First-principles data

Q: What does PBE+D3(BJ) give for WMo2TiSe8 (P-6m2, hexagonal)?
A: The electronic density of states near the Fermi level (within about 0.4 eV) is 0.186 states/eV per atom.

Q: What does PW91 give for ordered Ga1.5In0.5O3 (R3, rhombohedral)?
A: The electron effective mass is 0.19 m0.

Q: What does PBE give for Nb2O5 (niobium pentoxide) (Cm, monoclinic)?
A: The mean atomic volume is 13.1 Å^3/atom.
In the lab, Nb2O5 (C2/c) shows a volume of 11.91 Å³/atom (diffraction).

Task: estimate the SCAN result for SrAl2SnO6 (I-42m, tetragonal).
Answer: harmonic average of the effective mass of holes over crystal directions 1.247 m0